Computed values

| Compound | Symmetry | Case | Theory | Result | measured |
|---|---|---|---|---|---|
| Y4Ag3Zn | P4/mmm | (110) surface, 10.1 Å film | r2SCAN meta-GGA | work function 3.39 eV | - |
| hexagonal GaTe | P63/mmc | Be substituting for Ga, 1 in 16 | r2SCAN+D3(BJ) | computed maximum gap around the Fermi energy 0.262 eV; computed gap between the highest occupied and lowest unoccupied levels 0.000 eV | GaTe (P63/mmc): smallest direct gap 1.45 eV (film, optical transmission) |
| GeN2Zn | I-42d | neutral missing N atom (v_N), 32 atoms per supercell | HSE06 hybrid DFT | computed maximum gap around the Fermi energy 2.106 eV; computed gap between the highest occupied and lowest unoccupied levels 0.000 eV | undoped GeN2Zn (Pna21): band gap 3.2 eV (powder, diffuse reflectance at room temperature) |
| Ni5PdSi3 | Amm2 | - | MACE-MPA-0 (machine-learned potential) | elastic Debye temperature θD 409.0 K | - |
| Se | P2_12_12_1 | neutral vacancy (v_Se) (site 2 of 4), 32 atoms per supercell | HSE06+D3(BJ) | computed maximum gap around the Fermi energy 2.182 eV; computed gap between the highest occupied and lowest unoccupied levels 2.182 eV | undoped Se (hexagonal, P3121): band gap 1.74 eV (300 K, direct) |
| AcCFN2 | P2_1/m | substitutional Sb impurity at the C site (Sb_C), substitution level 1/6 | HSE06 hybrid DFT | computed maximum gap around the Fermi energy 1.610 eV; computed gap between the highest occupied and lowest unoccupied levels 1.610 eV; net μ_spin per cell 1 μB; maximum site-projected spin moment 0.309 μB | - |
| Ge3SrZn4 | P4/mmm | substitutional Hf impurity at the Sr site (Hf_Sr), 12.5% Hf doping | r2SCAN+rVV10+SOC | density of states N(E) averaged over approximately EF ± 0.4 eV 0.201 states/eV per atom | - |
| Ta3WCu4Al4 | Cm | - | r2SCAN+SOC | density of states N(E) averaged over approximately EF ± 0.4 eV 0.391 states/eV per atom | - |